Computed values

Mo2S3Se (P3m1, #156) / rev-vdW-DF2 / cell volume per atom: 18.5 Å³ per atom
rutile (TiO2), (001)-plane biaxial strain: +3%, cell clamped out of plane / DFT-PBEsol (remark: doubtful) / electron effective mass m*: 0.84 m_e; vs measured: unstrained TiO2 (anatase, I41/amd): electron mass = 1 m_e (approximate)
W4Mo3N7 (P-6m2), P-6m2 order with 21% unlike pairs / PET-OMat-S (machine-learned potential) / formation energy: -0.30 eV per atom
Pt3PdSi2 (Amm2, #38), under biaxial strain of +1% in the (010) plane / DFT-PBEsol / mean density of states in a window of roughly ±0.4 eV centred on EF: 0.187 states/eV per atom / strain energy: 1.580 meV/atom / half-trace of the in-plane stress tensor (compression negative): 1.612 GPa
SiSn (R-3m, #166) / MACE-MPA-0 (machine-learned potential) / G_Hill: 17.87 GPa / VRH Young's modulus: 48.32 GPa / c11: 65.98 GPa / c12: 36.85 GPa / c13: 46.79 GPa / c33: 125.8 GPa
Ga4N (P-43m), on the lattice of Fe4N / rSCAN / mean density of states in a window of roughly ±0.2 eV centred on EF: 0.426 states/eV per atom
KNaNiF4 (Fmm2), -1.5% biaxial strain in the (001) plane, other dimensions held / CHGNet 0.3.0 (machine-learned potential) / strain energy: 2.486 meV/atom / half-trace of the in-plane stress tensor (compression negative): -2.055 GPa
Mg2Zn3O5 (R3m) / DFT-PBE / electron effective mass m*: 0.23 m_e
Pb2SeTe (R-3m, #166) / DFT-PBEsol / calculated min. direct gap: 0.417 eV; vs measured: PbSe0.5Te0.5 (alloy, Fm-3m): band gap = 0.3 eV (300 K, optical gap)
W2Ti2Si3Ge (Pmm2, #25), under biaxial strain of -1% in the (010) plane / DFT-PBE / calculated band gap Eg: 0.00 eV
Cu2NiSn (Pm, #6), [100] axis strained by +1%, remaining dimensions unchanged / DFT-PBEsol / mean density of states in a window of roughly ±0.2 eV centred on EF: 0.449 states/eV per atom / strain energy: 0.665 meV/atom / uniaxial stress (+ tensile, − compressive): 1.852 GPa
AgCrMo2O8 (C2/c) / PBE+U / formation energy: -1.86 eV per atom